rutile CoF₂, (001)-plane biaxial strain: +0.8% / r2SCAN+rVV10 / largest spin moment on one atom 2.616 μB / energy relative to the unstrained cell 0.688 meV/atom / mean in-plane stress, positive in tension 1.197 GPa [lab value: unstrained CoF2 (rutile, P42/mnm): ordered moment 2.57 μB (powder, for Co, neutron diffraction)]
SnS₂, two-dimensional (2D) nanosheet, under an in-plane biaxial strain of +2% / PBEsol / mean distance to the nearest neighbour 2.587 Å / height between the outermost atoms 2.896 Å / shortest distance from Sn to its first shell of neighbours 2.587 Å / longest distance from Sn to its first shell of neighbours 2.587 Å